* Ba2BiSbO6 (C2/m): r2SCAN V/N 15.7 Å3/atom; vs observed: volume = 15.54 Å³/atom (diffraction)
* monoclinic Y3LuZn4P4O4 (Pm): MACE-MPA-0+D3(BJ) (machine-learned potential) V/N 16.2 Å3/atom
* cubic Ti4Ru8SnGe3 (Pm-3m): PBEsol V/N 14.0 Å3/atom
* Ag3AsS4 (Pmn21): PET-OMAD-S (machine-learned potential) V/N 21.8 Å3/atom; vs observed: volume = 22.33 Å³/atom (diffraction)
* Mn2Fe3Ni2 (C2/m): PET-OMat-S (machine-learned potential) (remark: not the ground state) V/N 11.2 Å3/atom
* tetragonal CoNi2Cu2Al5 (P4mm): PBEsol V/N 12.1 Å3/atom
* rhombohedral TiGa3O6 (R3): r2SCAN V/N 10.0 Å3/atom
* orthorhombic Sr8BiSb3O2 (Amm2): r2SCAN V/N 31.1 Å3/atom
* tetragonal Mg2Zn2S3Se (P4/mmm): rMS-RPBEl V/N 18.1 Å3/atom
* monoclinic Sc4GeO8 (C2/m): HSE06 V/N 11.9 Å3/atom
* orthorhombic Ta2Ni3PdAu2 (C222): r2SCAN V/N 14.3 Å3/atom
* orthorhombic Hf3Sc3Rh4In6 (Amm2): PET-OMat-S (machine-learned potential) V/N 20.0 Å3/atom
* tetragonal KMnCl3 (P4/mbm): r2SCAN (remark: not the ground state) V/N 24.8 Å3/atom
* tetragonal BaSrCo4P8 (P4/mmm): SG4 V/N 16.4 Å3/atom
* tetragonal Sr4Mg3Ag (P4/mmm): PET-OMAD-S (machine-learned potential) V/N 33.2 Å3/atom
* Ti2CoNiPt4Al4 (Cm): PBEsol V/N 13.9 Å3/atom
* orthorhombic Ca2IrPdZn (Imm2): PET-MAD-S 1.6 (machine-learned potential) V/N 20.5 Å3/atom
* Fe2Co5Ni2Pd3 (C2/m): EAM (force field) V/N 12.3 Å3/atom
* Ti4HfGe3 (I4/mcm): r2SCAN V/N 16.6 Å3/atom
* rhombohedral Sc2Rh4ZnSn (R-3m): r2SCAN V/N 15.5 Å3/atom
* Fe2Pt2Ni7 (C2/m): PBEsol V/N 11.5 Å3/atom
* tetragonal Zr6AuAg (I4/mmm): PET-OMat-S (machine-learned potential) V/N 21.7 Å3/atom
* orthorhombic In2Al2PAs3 (Cmm2): r2SCAN V/N 24.8 Å3/atom
* orthorhombic ScFe2CP (Cmcm): r2SCAN V/N 11.6 Å3/atom
* Sr3SiO (Pnma): SevenNet-l3i5+D3(BJ) (machine-learned potential) V/N 25.2 Å3/atom; vs observed: volume = 25.54 Å³/atom (diffraction)
* monoclinic Ti2Pd5 (C2/c): PBEsol V/N 14.8 Å3/atom
* hexagonal Hf6CuTe2 (P-62m): HSE06 V/N 20.7 Å3/atom
* rhombohedral Sr3Ag (R-3c): r2SCAN V/N 47.6 Å3/atom
* tetragonal Y4Cu4O4SeS3 (I4mm): PBEsol V/N 14.9 Å3/atom
* monoclinic GaAlSTe2 (Cc): PBEsol V/N 28.2 Å3/atom
* Hf2Zr4Pt3AuNi2Al6 (Cm): HSEsol V/N 16.8 Å3/atom
* orthorhombic Ti2N2S (Cmc2_1): r2SCAN V/N 18.0 Å3/atom